C6H8N10O10 (P-1): calculated and measured properties

### Volume
| source | value | notes |
|---|---|---|
| measured | 10.11 Å³/atom | 173 K, diffraction |
| r2SCAN+rVV10 | 9.66 Å³/atom | calculated |
| rVV10 | 9.956 Å³/atom | calculated |
| HSE06+D3 | 10.08 Å³/atom | calculated |
| r2SCAN+D3(BJ) | 9.848 Å³/atom | calculated |
| PET-OMAD-S+D3(BJ) (machine-learned potential) | 9.918 Å³/atom | calculated |